DFT results

compound  space group  lab value  functional  volume [A^3/atom]
IrCoTi2  P4/mmm  -  r²SCAN  14.3
CsN2H6Se  Cmcm  -  r²SCAN+rVV10  12.4
C10H10Cl2N2Si  P-1  -  r²SCAN+rVV10  10.7
AuTiZr2N  P4/mmm  -  r²SCAN  16.4
PtMg3La  P2_1/m  -  r²SCAN  23.8
GaRh2La2  Cmce  -  r²SCAN  22.0
PdCo2Nb2  P4/mbm  -  r²SCAN  14.2
AcSeCl  Pnma  -  r²SCAN+rVV10  27.3
AgLuOTe  P4/nmm  -  r²SCAN  19.7
yttrium sesquisulfide  C2/c  Y2S3 (P21/m): volume = 23.57 Å³/atom (293 K, diffraction)  r²SCAN+rVV10  25.5
MgFe3P2  C2/m  -  r²SCAN  13.0
CsTlSn2F6  Amm2  -  r²SCAN+rVV10  20.3